Computed values

crystal; symmetry; case; experimental value; method; remark; result
lanthanum indium oxide LaInO3; P63/mmc; -2% uniaxial strain along [11-20]; -; hybrid DFT (HSE06); -; calculated band gap 3.66 eV
sodium silicide NaSi; P3m1; -; -; MACE-MPA-0 (machine-learned potential); doubtful: it includes the strain energy of another functional's geometry; energy of formation 0.03 eV per atom
Rb2KTlI4; P2/m; +1.2% uniaxial strain along [100]; -; DFT (r2SCAN); -; "lattice constant a 8.968 Å; lattice constant b 5.100 Å; lattice constant c 8.815 Å; density 4.026 g/cm³; mean distance to the nearest neighbour 3.593 Å; shortest distance from Tl to its first shell of neighbours 3.564 Å"
TeSe2; C2; -2% uniaxial strain along [010]; -; HSE06+D3; -; volume 30.2 Å³ per atom
SrN3Br; P21/m; on the lattice of SrN3Cl; -; DFT (r2SCAN); -; static permittivity 7.4
tantalum niobium carbide TaNb5C3; R3; -; -; DFT (r2SCAN); -; "resistivity from phonons at 300 K (in the basal plane) 22.78 μΩ cm; resistivity from phonons at 300 K (along c) 18.71 μΩ cm; electron-phonon coupling constant λ 0.207; electrons' mean free path at 300 K 13.48 nm"
scandium gallium aluminum nitride ScGaAl2N4; P2/m; -; -; TASK; -; hole mass (harmonic mean over directions) 0.567 m_e
In3AlAs2Sb2; Cmm2; -1% uniaxial strain along [010]; -; DFT (PBEsol); without LO-TO splitting; top optical phonon 307 cm⁻¹
scandium gallium aluminum nitride ScGa2AlN4; P-4m2; -1% biaxial strain in the (110) plane; -; DFT (r2SCAN); -; "lattice constant a 3.233 Å; lattice constant c 9.034 Å; density 4.703 g/cm³; mean distance to the nearest neighbour 1.953 Å; shortest distance from N to its first shell of neighbours 1.901 Å; longest distance from N to its first shell of neighbours 2.066 Å"
ScZr2Mg intermetallic; I-4m2; -; -; hybrid DFT (HSE06); -; lowest optical phonon at the zone centre (negative if imaginary) 64.77 cm⁻¹
InCu2Sb; Pmmm; -; -; DFT (PBEsol); -; energy of formation 0.20 eV per atom
Rh4GaAlSn2 intermetallic; Pmmm; -; -; HSE12s; -; calculated band gap 0.00 eV
HfAuSn intermetallic; F-43m; -; -; hybrid DFT (HSE06); -; bulk modulus 121 GPa
In2Ga2NSb3; P3m1; +3.6% shear strain between [11-20] and [0001]; -; PBEsol+D3(BJ); -; density of states within about 0.2 eV of the Fermi level 0.188 states/eV per atom
CrCo5 intermetallic; P4/mmm; -; -; MACE-MPA-0 (machine-learned potential); without LO-TO splitting; top optical phonon 226 cm⁻¹
Zr4Ta4HgAu3 intermetallic; I4mm; -; -; DFT (r2SCAN); -; "density 13.38 g/cm³; mean distance to the nearest neighbour 2.872 Å; lattice constant a 4.921 Å; lattice constant c 19.26 Å; mean distance from the Hg site to its 14 nearest neighbours 3.130 Å"
Ti3S4Te2; P3m1; -; -; DFT (LDA); -; density of states within about 0.2 eV of the Fermi level 0.399 states/eV per atom
osmium arsenide Os3As2; P-3m1; +3% shear strain between [0001] and [11-20]; -; DFT (PBEsol); -; lowest optical phonon at the zone centre (negative if imaginary) 87.58 cm⁻¹
PNO2F6; C2/m; -; -; DFT (LDA); doubtful; hole mass (harmonic mean over directions) 6.045 m_e
tin hafnium niobium sulfide SnHfNb2S8; P2/m; -; -; r²SCAN+D3(BJ); -; density of states within about 0.4 eV of the Fermi level 0.418 states/eV per atom
Zr3Te5Se; R3; -; -; rVV10; -; bulk modulus 29 GPa
AlSiTe3; P-31m; -; -; DFT (LDA); -; calculated smallest direct gap 1.050 eV
silver gold telluride Ag3AuTe2; R32; -; -; PET-OMAD-S+D3(BJ) (machine-learned potential); -; energy of formation 0.24 eV per atom
HfTaS3Se; P3m1; -; -; r²SCAN-L; -; density of states within about 0.2 eV of the Fermi level 0.378 states/eV per atom
ordered KTe0.5S1.5; Cc; -; -; DFT (PBEsol); -; "density 2.779 g/cm³; mean distance to the nearest neighbour 2.630 Å; lattice constant a 7.487 Å; lattice constant b 13.07 Å; lattice constant c 7.719 Å; β of the conventional cell 107.2 °"
Cd6SSeTe4; P3m1; -; -; Stillinger-Weber (force field); without LO-TO splitting; top optical phonon 335 cm⁻¹
tungsten vanadium carbide WVC; P-3m1; -; -; DFT (PBEsol); without LO-TO splitting; top optical phonon 699 cm⁻¹
lutetium ruthenium phosphide Lu2RuP; Amm2; -; -; DFT (PBEsol); -; bulk modulus 115 GPa
ZrIrSb; F-43m; -; optical gap 1.9 eV (diffuse reflectance); HSE03; -; calculated band gap 1.93 eV
BaSrBi2O2Te3; Cm; on the lattice of BaSrBi2O2Se3; -; HSE12s; -; calculated band gap 1.13 eV
Mg2Sb2Se3SI2; Cm; -; -; hybrid DFT (HSE06); doubtful: it includes the strain energy of another functional's geometry; energy of mixing from MgSbSe2I and MgSbS2I in the C2/m structure 0.707 meV/atom
yttrium niobium boride YNb2B6; P6/mmm; -; -; OFR2; -; energy of formation -0.73 eV per atom